* Y2PbTiO6 (R32, No. 155): PBEsol enthalpy of formation -2.72 eV atom⁻¹
* Pb2Si3C3Sn2 (R3m, No. 160): LDA DOS within ~0.2 eV of EF 0.345 states/eV per atom
* β-H2CdO2, -1% uniaxial strain parallel to [0001]: HSE06@PBE computed VBM–CBM gap 3.20 eV; vs experiment: H2CdO2 (P-3m1): band gap = 4.45 eV (nanostructure, 40 nm, optical absorption)
* Zn3S2Se (Cm, No. 8): PBEsol harmonic mean of the directional hole effective masses 0.368 mₑ
* IrPtCu6 (P-6m2, No. 187): PBEsol DOS within ~0.2 eV of EF 0.612 states/eV per atom
* BaSrTi2O6 (I4mm, No. 107), under biaxial strain of -1.2% in the (001) plane: PBEsol (remark: doubtful) harmonic mean of the directional hole effective masses 1.176 mₑ
* TaMoSSe3 (P3m1, No. 156): PBE+D3(BJ) DOS within ~0.2 eV of EF 0.443 states/eV per atom
* In3AlO6 (R3, No. 146): PBE+D3(BJ) cell volume per atom 11.9 Å³ per atom